| Compound | Symmetry | Case | Method | Result | experiment |
|---|---|---|---|---|---|
| rhombohedral ordered Mg$_{0.4}$Cd$_{0.2}$Zn$_{0.4}$Te | #160 | - | r2SCAN | lowest optical phonon at the zone centre (negative if imaginary) 22.33 cm⁻¹; mean lattice thermal conductivity at 300 K 5.018 W/(m K); lattice thermal conductivity across the c axis at 300 K 5.787 W/(m K); mean lattice thermal conductivity at 300 K with a single isotope of each element 5.167 W/(m K) | - |
| orthorhombic VW$_{3}$Se$_{4}$Te$_{4}$ | #25 | - | PBEsol+DMFT | largest lasting moment of a d shell in the paramagnet 0.451 μB; largest instantaneous moment of a d shell 1.895 μB; mass enhancement of the quasiparticles 1.323 | - |
| trigonal RhAgCs$_{2}$H$_{6}$ | #164 | - | HSE06 | lowest optical phonon at the zone centre (negative if imaginary) 10.70 cm⁻¹ | - |
| PdGa | Pm-3m | - | HSE06 | density of states within about 0.2 eV of the Fermi level 0.293 states/eV per atom; mean Fermi velocity 10.39 10⁵ m/s | - |
| trigonal FeLiF$_{6}$ | #149 | on the lattice of LiRuF6 | MACE-MPA-0 (machine-learned potential) | lowest optical phonon at the zone centre (negative if imaginary) 73.89 cm⁻¹ | - |
| rhombohedral WY$_{6}$O$_{12}$ | #148 | +2.4% uniaxial strain along [0001], other dimensions held | PBEsol | computed smallest direct gap 3.199 eV | - |
| rhombohedral ordered Ga$_{0.8}$Al$_{0.2}$As$_{0.6}$Sb$_{0.4}$ | #160 | - | PET-OMAD-S+D3(BJ) (machine-learned potential) | lowest optical phonon at the zone centre (negative if imaginary) 32.89 cm⁻¹ | - |
| tetragonal GaIn$_{2}$Zr$_{3}$ | #123 | - | HSE06 | formation energy -0.48 eV per atom | - |
| triclinic Nb$_{2}$Co$_{3}$O$_{8}$ | #2 | - | PBEsol+DMFT | largest lasting moment of a d shell in the paramagnet 2.843 μB; largest instantaneous moment of a d shell 2.875 μB | - |
| CaSnBr4 | C2/m | - | LDA | formation energy -1.73 eV per atom | - |
| tetragonal Ga$_{2}$Au$_{2}$Ba | #139 | - | PBEsol | bulk modulus 71 GPa | - |
| tetragonal MgK$_{2}$GeO$_{4}$ | #82 | - | LDA | volume 14.5 Å³ per atom | - |
| tetragonal Zn$_{3}$Ag | #139 | on the lattice of PdZn3 | r2SCAN+SOC | density of states within about 0.2 eV of the Fermi level 0.230 states/eV per atom | - |
| Zn3S2Te | P63mc | - | r2SCANh | computed smallest direct gap 1.314 eV | - |
| rhombohedral Ta$_{4}$Ti | #166 | -3.6% biaxial strain in the (0001) plane | PBEsol+DMFT | computed band gap 0.00 eV | - |
| tetragonal CO$_{2}$ (carbon dioxide) | #136 | - | PET-MAD-S 1.6+D3(BJ) (machine-learned potential) | lowest optical phonon at the zone centre (negative if imaginary) 100.8 cm⁻¹ | - |
| orthorhombic Al$_{3}$Cu$_{2}$NiHfY$_{2}$ | #38 | - | HSE06 | computed band gap 0.00 eV | - |
| cubic Sn$_{2}$Cu | #225 | - | RPA@r2SCAN | formation energy 0.04 eV per atom | - |
| Y2CoPtB | P4/mmm | - | HSE06 | density of states within about 0.2 eV of the Fermi level 0.424 states/eV per atom; shear modulus (Hill average) 38.59 GPa; Young's modulus (Hill average) 103.8 GPa; elastic constant C11 212.5 GPa; elastic constant C12 53.69 GPa; elastic constant C13 44.43 GPa | - |
| tetragonal ordered Cs$_{0.5}$K$_{0.5}$NaSe | #99 | - | r2SCAN0 | computed band gap 3.84 eV | - |
| Cu2ZnSnS4 | I-42m | +2.25% uniaxial strain along [100] | PBEsol | volume 19.5 Å³ per atom | unstrained Cu2ZnSnS4 (I-4): volume 20.02 Å³/atom (293 K, diffraction) |
| cubic Mo$_{3}$Sb | #223 | - | PET-OMat-S (machine-learned potential) | shear modulus (Hill average) 100.6 GPa; Young's modulus (Hill average) 260.2 GPa; elastic constant C11 365.6 GPa; elastic constant C12 132.6 GPa; elastic constant C44 91.17 GPa; Poisson's ratio (Hill average) 0.294 | - |
| Ga4TeSe5 | P1 | - | r2SCAN | volume 26.2 Å³ per atom | - |
| orthorhombic HgCs$_{2}$ClBr$_{3}$ | #71 | - | r2SCAN | formation energy -1.58 eV per atom | - |